DFT results

Zn10S6Te3Se in P1
functional: PET-OMat-S+D3(BJ) (machine-learned potential)
Voigt–Reuss–Hill shear modulus: 29.02 GPa
polycrystalline Young's modulus (Hill): 75.64 GPa
maximum zone-centre vibrational frequency of the computational cell: 318.1 cm⁻¹
energy of mixing ΔE_mix (reference states: Zn5S3Se2 and Zn5S3Te2, both in space group C2): 3.360 meV atom⁻¹

PtCoFe in Imm2
functional: EAM (force field)
Voigt–Reuss–Hill shear modulus: 46.74 GPa
polycrystalline Young's modulus (Hill): 129.8 GPa
ν_VRH: 0.389
v_L (polycrystal): 4.255 km s⁻¹
polycrystalline shear wave velocity: 1.817 km s⁻¹
θ_D from elastic constants: 266.2 K

Pd3TiSi3Ge in Pm
functional: PET-OMAD-S (machine-learned potential)
Voigt–Reuss–Hill shear modulus: 47.85 GPa
polycrystalline Young's modulus (Hill): 129.1 GPa
maximum zone-centre vibrational frequency of the computational cell: 387.2 cm⁻¹

ScInAl2O6 in R3
functional: MACE-MPA-0 (machine-learned potential)
Voigt–Reuss–Hill shear modulus: 91.13 GPa
polycrystalline Young's modulus (Hill): 235.6 GPa
maximum zone-centre vibrational frequency of the computational cell: 662.7 cm⁻¹
energy of mixing ΔE_mix (reference states: InAlO3 and ScAlO3, both in space group R32): 4.225 meV atom⁻¹
ν_VRH: 0.293
v_L (polycrystal): 8.006 km s⁻¹

rock salt lead sulphide
functional: PET-OMAD-S (machine-learned potential)
Voigt–Reuss–Hill shear modulus: 25.23 GPa
polycrystalline Young's modulus (Hill): 65.36 GPa
C11: 136.2 GPa
C12: 11.69 GPa
C44: 12.34 GPa
ν_VRH: 0.295
experimental value: shear modulus 31.9 GPa (galena, single crystal, 298 K), Young's modulus 70.2 GPa (300 K, from measured sound speeds, ultrasonic pulse-echo), C11 127 GPa (galena, single crystal, 298 K), C12 29.8 GPa (galena, single crystal, 298 K), C44 24.8 GPa (300 K), Poisson's ratio 0.28 (galena, isotropic mean value for mineral)

Cd3ZnMg2O6 in Cm
functional: SevenNet-0 (machine-learned potential)
Voigt–Reuss–Hill shear modulus: 29.06 GPa
polycrystalline Young's modulus (Hill): 79.76 GPa
maximum zone-centre vibrational frequency of the computational cell: 528.7 cm⁻¹
energy of mixing ΔE_mix (reference states: MgZn2O3 and MgCd2O3, both in space group Cm): -3.439 meV atom⁻¹
ν_VRH: 0.372
v_L (polycrystal): 5.226 km s⁻¹

ZrTiVN3 in P3m1
functional: MACE-MPA-0 (machine-learned potential)
Voigt–Reuss–Hill shear modulus: 116.9 GPa
polycrystalline Young's modulus (Hill): 302.6 GPa
C11: 387.4 GPa
C12: 153.6 GPa
C13: 185.9 GPa
C33: 382.4 GPa

NbTaN2 in P-6m2
functional: PET-OMAD-S (machine-learned potential)
Voigt–Reuss–Hill shear modulus: 193.9 GPa
polycrystalline Young's modulus (Hill): 480.3 GPa
C11: 540.7 GPa
C12: 177.5 GPa
C13: 158.6 GPa
C33: 695.0 GPa

YTaO4 (yttrium orthotantalate) in C2/m
functional: MACE-MPA-0 (machine-learned potential)
Voigt–Reuss–Hill shear modulus: 40.13 GPa
polycrystalline Young's modulus (Hill): 110.1 GPa
ν_VRH: 0.372
experimental value: YTaO4 (P2/c): Young's modulus 182 GPa (film, nanoindentation)

In6Se5S in Cm
functional: MACE-MPA-0+D3(BJ) (machine-learned potential)
Voigt–Reuss–Hill shear modulus: 16.05 GPa
polycrystalline Young's modulus (Hill): 40.52 GPa
ν_VRH: 0.262

TaMo2WCN3 in P3m1
functional: PET-OMat-S (machine-learned potential)
Voigt–Reuss–Hill shear modulus: 210.8 GPa
polycrystalline Young's modulus (Hill): 523.8 GPa
C11: 592.4 GPa
C12: 212.3 GPa
C13: 183.1 GPa
C33: 712.5 GPa

NiPtCo in P3m1
functional: EAM (force field)
Voigt–Reuss–Hill shear modulus: 57.77 GPa
polycrystalline Young's modulus (Hill): 157.1 GPa
C11: 288.1 GPa
C12: 155.8 GPa
C13: 129.4 GPa
C33: 280.6 GPa